First-principles data

[GGA-PBEsol] ordered LiI0.25Br0.75 (Pm-3m): electron effective mass = 0.34 m_e
[optB86b-vdW] ordered Al0.5Ga0.5N (R-3m): electron effective mass = 0.32 m_e
[GGA-PBE] rock-salt SrTe (Fm-3m), +1.2% biaxial strain in the (110) plane (remark: doubtful): electron effective mass = 0.36 m_e
[r²SCAN] 2H-SZn, pressure: 7.5 GPa: electron effective mass = 0.21 m_e [experiment: SZn (P63mc) at ambient pressure: electron mass = 0.28 m_e (experimental value quoted from Madelung's 1992 compilation)]